| formula | symmetry | case | theory | calculated band gap [eV] | experiment |
|---|---|---|---|---|---|
| BiSbSe2I2 | Pmc21, No. 26 | freestanding sheet, layer count 1 | DFT-LDA | 1.44 | - |
| rock-salt BaTe | Fm-3m | (110) surface, 22.6 Å film | r2SCAN meta-GGA | 1.61 | - |
| TaNSe | P21/c, No. 14 | (001) facet, 5.6 Å thick | DFT (PBEsol) | 0.32 | - |
| TaAgO3 | R-3c, No. 167 | - | PBE0@PBE | 4.44 | - |
| Ti2S3O | Amm2, No. 38 | - | DFT (PBEsol) | 0.00 | - |
| InTlK2 | F-43m, No. 216 | - | DFT (PBE) | 0.00 | - |
| Hg2ZnMgTe4 | I-4, No. 82 | - | DFT (PBE) | 0.54 | - |
| orthorhombic SiP | Cmc21 | - | rev-vdW-DF2 | 1.11 | band gap = 1.71 eV |
| SnMg2O4 | Pbam, No. 55 | (010) facet, 14.7 Å thick | HSE06@PBE | 4.68 | - |
| CaCN2 | R-3m, No. 166 | (11-20) facet, 5.6 Å thick | DFT (PBE) | 2.44 | - |
| C | Fd-3m | - | HSE06@PBE | 5.26 | band gap = 5.4 eV (diamond, 0 K) |
| YSc4N5 | C2/m, No. 12 | (100) facet, 14.1 Å thick | DFT (PBE) | 0.32 | - |
| BaZnOS | Cmcm | (100) surface, 3.9 Å film | revTPSS | 2.90 | bulk BaZnOS (Cmcm): optical gap = 3.9 eV (give or take 0.3, at an unstated temperature, by diffuse-reflectance spectroscopy) |
| Li | Fm-3m | (001) surface, 4.3 Å film | r2SCAN meta-GGA | 0.00 | bulk Li (bcc, Im-3m): band gap = 0 eV (a metal, no gap) |
| InGaSeTe | Cm | sheet, 1 layer | optB88-vdW | 1.24 | - |
| zinc-blende Si0.5Ge0.5 | F-43m, No. 216 | (110) facet, H-terminated 15.9 Å slab | DFT (PBEsol) | 0.76 | Si0.5Ge0.5 (alloy, amorphous): optical gap = 1.43 eV (film, hydrogenated a-Si,Ge:H, about 50 at.% Ge, magnetron sputtered, Tauc plot) |